First-principles data

HSE06 predicts that the (010) surface of SnGeSb2Te5 (Cm) (6.2 Å film) has a computed Eg (direct) of 1.133 eV. PBE+D3(BJ) gives a free-standing 2D crystal of Sb4S3Te3 (Cm) (layer count 2) a computed Eg (direct) of 0.363 eV. In experiments on LiI (P63mc), the optical gap is 6.12 eV (film, exciton spectrum). PBE gives the (10-10) surface of LiI (P63mc) (11.9 Å film) a computed Eg (direct) of 4.400 eV. In the lab, bulk SiP (Cmc21) shows a band gap of 1.71 eV. rev-vdW-DF2 predicts that a free-standing 2D crystal of orthorhombic silicon phosphide (thickness 1 layer) has a computed Eg (direct) of 1.957 eV.